{"compound": "Hg1 O3 Re1", "space_group": "Pm-3m", "method": "GGA-PBE", "calculated electronic band gap [eV]": 0.0}
{"compound": "Hf1 Se4 Zr1", "space_group": "C2/m", "method": "GLLB-SC", "calculated electronic band gap [eV]": 0.7}
{"compound": "Al1 O8 Si2 Ta1", "space_group": "I-4m2", "method": "r²SCAN", "calculated electronic band gap [eV]": 4.5}
{"compound": "As2 Cd2 Sr1(0001)", "space_group": "P-3m1", "system": "7.3 Å thin film", "method": "PBE+D3", "calculated electronic band gap [eV]": 0.3}
{"compound": "Ge1 Si2", "space_group": "I-4m2", "method": "AM05", "calculated electronic band gap [eV]": 0.6}
{"compound": "As2 Ba3 O8", "space_group": "R-3m", "method": "HSE06@PBE", "calculated electronic band gap [eV]": 6.2}
{"compound": "t-HfO₂(100)", "system": "7.1 Å thin film", "method": "GGA-PBEsol", "calculated electronic band gap [eV]": 3.8, "observed": "bulk HfO2 (phase not stated): band gap = 5.65 eV (300 K)"}
{"compound": "Al1 Ga1 In1 O6 Sc1", "space_group": "R3", "method": "GGA-PBE", "calculated electronic band gap [eV]": 3.2}
{"compound": "Ba1 Cl2 F2 Sr1(110)", "space_group": "Imma", "system": "8.6 Å thin film", "method": "HSE06@PBE", "calculated electronic band gap [eV]": 6.4}
{"compound": "Fe1 Ni1 S4(110)", "space_group": "P2/m", "system": "10.8 Å thin film", "method": "DFT-LDA", "remark": "doubtful", "calculated electronic band gap [eV]": 0.0}
{"compound": "orthorhombic LaTaO₄", "method": "GGA-PBEsol", "calculated electronic band gap [eV]": 3.3}
{"compound": "orthorhombic CrB", "method": "r²SCAN", "calculated electronic band gap [eV]": 0.0, "observed": "band gap = 0 eV (orthorhombic, Bf type, metallic, no gap)"}
{"compound": "tetragonal CaTiO₃ perovskite", "method": "r²SCAN", "calculated electronic band gap [eV]": 2.7, "observed": "CaTiO3 (Pnma): band gap = 3.49 eV"}
{"compound": "GaAl3PSb3", "space_group": "Pm", "method": "GGA-PBEsol", "calculated electronic band gap [eV]": 0.3}
{"compound": "Al2 Ga1 In1 N4", "space_group": "Cm", "method": "HSE06@PBE", "calculated electronic band gap [eV]": 2.9}
{"compound": "chalcopyrite CuAlTe₂", "method": "HSE", "calculated electronic band gap [eV]": 1.9, "observed": "band gap = 2.06 eV"}
{"compound": "orthorhombic SnSe", "space_group": "Pnma", "method": "HSE", "remark": "doubtful: the step to a band edge, which was taken from another method's bands, may not hold here", "calculated electronic band gap [eV]": 1.1, "observed": "band gap = 0.91 eV (300 K, optical absorption edge)"}
{"compound": "η-TiNi3", "space_group": "P63/mmc", "system": "(0001) surface, 18.7 Å film", "method": "r2SCAN+rVV10", "calculated electronic band gap [eV]": 0.0}
{"compound": "Al1 As1", "system": "(10-10) slab, about 14 Å thick, with antimony in place of the outermost arsenic", "method": "HSE", "calculated electronic band gap [eV]": 1.2}
{"compound": "Br2 Cs1 I2 Rb3", "space_group": "I4/mmm", "method": "MS2", "calculated electronic band gap [eV]": 4.5}
{"compound": "wurtzite InN(11-20)", "system": "5.3 Å thin film", "method": "GGA-PBEsol", "calculated electronic band gap [eV]": 0.4, "observed": "bulk InN (P63mc): band gap = 0.7 eV (300 K, direct)"}
{"compound": "Al1 Ru1", "system": "(110) slab, about 11 Å thick, with germanium in place of the outermost aluminum", "method": "r2SCAN+SOC", "calculated electronic band gap [eV]": 0.0}
{"compound": "As3 Ga1 In2(100)", "space_group": "I-4m2", "system": "4.2 Å thin film", "method": "DFT-LDA", "calculated electronic band gap [eV]": 1.1}
{"compound": "rock salt KCl(001)", "space_group": "Fm-3m", "system": "12.5 Å thin film", "method": "GGA-PBE", "calculated electronic band gap [eV]": 5.2, "observed": "bulk KCl (Fm-3m): optical gap = 7.8 eV (lowest absorption peak)"}
{"compound": "HfZrO4", "space_group": "Pc", "system": "(010) surface, 10.5 Å film", "method": "PBE0@PBE", "calculated electronic band gap [eV]": 6.6}
{"compound": "Al2 As1 P1", "space_group": "R3m", "method": "PBE0@PBE", "calculated electronic band gap [eV]": 2.7}
{"compound": "Pt1 S4 Sn1(110)", "space_group": "Imma", "system": "10.2 Å thin film", "method": "GGA-PBEsol", "calculated electronic band gap [eV]": 0.6}
{"compound": "Ge1 Se1 Sn1 Te1(010)", "space_group": "R3m", "system": "6.3 Å thin film", "method": "GGA-PBEsol", "calculated electronic band gap [eV]": 0.3}
{"compound": "Be3ZnO4", "space_group": "Amm2", "system": "(010) surface, 6.8 Å film", "method": "PBE0@PBE", "calculated electronic band gap [eV]": 2.8}
{"compound": "Ge2SSe", "space_group": "Pmc21", "system": "sheet, 1 layer", "method": "GLLB-SC", "calculated electronic band gap [eV]": 2.1, "observed": "bulk Ge2SSe (alloy, Pnma): band gap = 1.28 eV (optical absorption)"}
{"compound": "C1 Ge1 Si2(100)", "space_group": "Pmn2₁", "system": "10.2 Å thin film", "method": "DFT-LDA", "calculated electronic band gap [eV]": 0.3}
{"compound": "fcc Rh", "method": "r²SCAN", "calculated electronic band gap [eV]": 0.0, "observed": "band gap = 0 eV (a metal, no gap)"}